According to PBEsol+D3(BJ), AuCuIn2Se4 in No. 82 has a cell volume per atom of 24.8 Å^3/atom.

At the DFT-HSE06 level, Al2In2N3P in No. 8 (ε_[001] = +1.5%, uniaxial) shows a cell volume per atom of 15.1 Å^3/atom.

According to DFT-PBEsol, CuLaSb in No. 187 has a cell volume per atom of 23.9 Å^3/atom.

According to SevenNet-0+D3(BJ) (machine-learned potential), MgGeO3 (magnesium metagermanate) in No. 11 has a cell volume per atom of 12.1 Å^3/atom. As measured, MgGeO3 (C2/c) has a volume of 10.88 Å³/atom (293 K, diffraction).